First-principles data

1. Sn$_{4}$Al$_{2}$Y$_{3}$ in C2/m, no. 12: r2SCAN meta-GGA CIE 1976 lightness 79, CIELAB a* (+ red, − green) -1, b* value -1, C*$_{ab}$ 1
2. Ir$_{2}$MgSr$_{2}$ in Immm, no. 71: r2SCAN meta-GGA λ at the reflectance dip 420 nm, reflectivity at the bottom of the spectral dip 40 %
3. Zr6RhSe2 in P-62m: r2SCAN meta-GGA real part of the dielectric constant at a wavelength of 633 nm -2.2, ε$_{2}$ at 633 nm 26
4. IrSrSiO$_{6}$ in P312, no. 149: HSE06 hybrid DFT calculated minimum direct energy gap 1.67 eV
5. PtIr$_{4}$V$_{5}$ in P4/mmm, no. 123, iridium-193 Mössbauer spectra: r2SCAN meta-GGA mean isomer shift δ with respect to metallic iridium 1.37 mm/s
6. Al$_{6}$ZnCuLa$_{2}$ in P4mm, no. 99: r2SCAN meta-GGA imaginary part of the interband dielectric function at 3 eV 19, imaginary part of the interband dielectric function at 5 eV 8.3
7. Ra3(AsO4)2 in R-3m: HSE06 hybrid DFT calculated bandgap energy 5.78 eV
8. Cs2LiIrBr6 in P-3m1: r²SCAN+rVV10 shifted to the HSE06 gap refractive index at 589 nm (E ⊥ c) 1.99, refractive index along the c axis at 589 nm 1.98
9. Mn$_{2}$NbP$_{12}$ in C2/c, no. 15: r2SCAN meta-GGA Mn quadrupolar coupling constant C$_{Q}$ (absolute value) 39.4 MHz, highest ν$_{NQR}$(Mn) 10.5 MHz
10. CaN2 in C2/c: r2SCAN meta-GGA shear modulus 40.2 GPa, modulus of elasticity 103 GPa, Poisson ratio (ν) 0.28, crystal density 2.92 g/cm^3, K 76.8 GPa, A$_{U}$ 1.6 [experiment: CaN2 (I4/mmm): bulk modulus 89 GPa (298 K, synchrotron powder XRD in a diamond-anvil cell)]
11. NiSc$_{2}$GeSi in C2/m, no. 12: r2SCAN meta-GGA volume 16.5 Å³ per atom
12. Zn$_{2}$Ba in Imma, no. 74: r2SCAN meta-GGA plasma frequency ω$_{p}$ 3.52 eV, Fermi-surface rms average of v$_{F}$ 4.80 ×10⁵ m/s, ρ·λ 22.0 ×10⁻¹⁶ Ω m², smallest intraband plasma frequency 3.27 eV, largest intraband plasma frequency 3.90 eV, resistivity × MFP along the best axis 18.3 ×10⁻¹⁶ Ω m²